Compound	Space group	Case	lab value	Method	Remark	Result
Cs₂Ag₂TiSe₄	P4₂/mcm, no. 132	-	-	DFT-r2SCAN	doubtful: it includes the strain energy of another functional's geometry	heat of formation -1.11 eV atom⁻¹
ordered MgS₀.₅Se₀.₅	Cm, no. 8	-	-	DFT (LDA)	doubtful: it includes the strain energy of another functional's geometry	heat of formation -1.40 eV atom⁻¹
Co₃NiSi₈	C2/m, no. 12	+1.6% equibiaxial strain in (100)	-	DFT-PBE	-	distance from Co to its farthest first-shell neighbor 2.350 Å; strain component in the direction normal to (100) -1.150 %
GeSi₂O₆	C2, no. 5	+1.6% strain applied along the [100] axis	-	DFT-PBEsol	-	volume 13.2 Å3/atom
corundum-type In₂O₃	-	-	volume 12.61 Å³/atom (diffraction)	PET-OMat-S (machine-learned potential)	-	volume 13.3 Å3/atom
Mg₄As₂Te	P4/mmm, no. 123	-	-	MACE-MPA-0 (machine-learned potential)	without LO-TO splitting	ω_max(Γ) 298 1/cm
Zn₂PCl	P3m1, no. 156	-1.2% equibiaxial strain in (0001)	-	PBE+D3(BJ)	-	E_strain 2.831 meV per atom; average in-plane stress (σxx + σyy)/2 (tensile > 0) -1.728 GPa
TiMoC	R3m, no. 160	-	-	DFT-PBE	-	heat of formation -0.44 eV atom⁻¹